{"formula": "hexagonal Co3 Ge2 Si1 Ti3", "sg": "P-6", "case": "(10-10) biaxial strain, ε = -1.5%", "xc": "MACE-MPA-0 (machine-learned potential)", "average volume per atom [Å³/atom]": 13}
{"formula": "trigonal Se", "sg": "P3121", "case": "(0001) biaxial strain, ε = -1.2%", "measured": "unstrained Se (P3121): volume = 27.26 Å³/atom (diffraction)", "xc": "PBE+D3(BJ)", "average volume per atom [Å³/atom]": 24}